Computed values

A15 Cr<sub>3</sub>Ir
functional: PET-OMAD-S (machine-learned potential)
mean atomic volume: 12.1 Å³ per atom
lab value: volume = 12.85 Å³/atom (diffraction)